Calculated properties

spinel FeV2O4 was studied in DFT (r2SCAN), where its spin contribution to the Fe magnetic moment equals 3.52 μB and its spin contribution to the V magnetic moment equals 1.63 μB. Measurements on FeV2O4 (Fd-3m) find an ordered moment of 0.85 μB (spinel, for V).